Ga3Al3Rh4Ir2 (#47), +0.8% uniaxial strain along [100] by v2-sregTM (remark: doubtful: the average over energy may be far from the value at the Fermi level itself, and can even change the other way) -> N(E) within ~0.4 eV of EF 0.360 states/eV per atom
CuIr5 (#123) by DFT-PBEsol -> B0 329 GPa
ZrPt3TeSe7 (#156), at 0.5 GPa by r²SCAN+D3(BJ) -> average volume per atom 22.4 A^3/atom
C4Cl3CoO4Ge (#146), at 2 GPa by rVV10 (remark: doubtful) -> mh* (harmonic average over directions) 5.634 m₀
NbS (#187), +1.5% uniaxial strain along [1-100] by PET-OMat-S (machine-learned potential) -> average volume per atom 16.0 A^3/atom [experiment: unstrained NbS (P-6m2): volume 15.55 Å³/atom (diffraction)]
SnZn3Se4 (I4/mmm) by PET-OMat-S (machine-learned potential) -> average volume per atom 21.4 A^3/atom
AlTi7N2 (#225) by rMS-RPBEl -> N(E) within ~0.2 eV of EF 1.020 states/eV per atom
Mn2Cd2SSe3 (#1), -1.2% uniaxial strain along [001] by DFT-r2SCAN -> effective mass of electrons 0.20 m₀
SnTi3O8 (#3), +1.5% uniaxial strain along [100], other dimensions held by DFT-PBEsol -> calculated band gap Eg 2.33 eV
PtCdBa (#129), +2.4% biaxial strain in the (001) plane, other dimensions held by DFT-r2SCAN -> mean nearest-neighbour (NN) spacing 3.066 Å, shortest Pt nearest-neighbour distance 2.885 Å, maximum first-shell bond length around platinum 2.885 Å
InNa5F8 (#166), started as C2/m by PBEsol+D3(BJ) -> calculated minimum direct band gap 4.318 eV
Ni3Si (#225), on the lattice of Mn3Si by DFT-r2SCAN -> N(E) within ~0.2 eV of EF 0.670 states/eV per atom, average Fermi velocity 4.551 10⁵ m/s, largest single-site spin moment (m_max) 0.000 μ_B
Hg4CdMgP4 (#12) by DFT-HSE06 (remark: doubtful: it includes the strain energy of another functional's geometry) -> heat of formation 0.14 eV atom⁻¹
NaInAsH (P63mc) by DD-RSH-CAM -> calculated band gap Eg 1.77 eV
PbIn2ZnAs4 (#121) by PBEsol0 -> average volume per atom 26.7 A^3/atom
MgCd5S3Te3 (#8) by MACE-MPA-0 (machine-learned potential) -> heat of formation -0.64 eV atom⁻¹
D019 Ir3Mo by DFT-PBEsol -> N(E) within ~0.2 eV of EF 0.583 states/eV per atom
AgNi7 (#225) by r²SCAN+rVV10 -> N(E) within ~0.2 eV of EF 1.164 states/eV per atom, near-EF spin polarization -78.51 %, largest single-site spin moment (m_max) 0.820 μ_B
Ni3Te4 (#166) by vdW-DF2 -> average volume per atom 24.8 A^3/atom
AlGaIn5P7 (#160) by DFT-r2SCAN -> mh* (harmonic average over directions) 0.231 m₀
SnMnSr (#129), at 0.5 GPa by PBEsol+DMFT -> maximum long-time d-shell magnetic moment in the paramagnetic phase 4.691 μ_B, largest instantaneous d-shell moment m_inst 4.728 μ_B
AlAuLa (#187) by DFT-PBEsol -> heat of formation -0.71 eV atom⁻¹
Au3La3Sb2AsH3 (#146) by DFT-HSE06 (remark: doubtful: it includes the strain energy of another functional's geometry) -> heat of formation -0.87 eV atom⁻¹
YNa2KCl6 (#146), -1.5% biaxial strain in the (0001) plane by DFT-HSE06 -> calculated minimum direct band gap 6.885 eV, strain energy Es 1.597 meV/atom, average of the two in-plane principal stresses (tension taken as positive) -0.487 GPa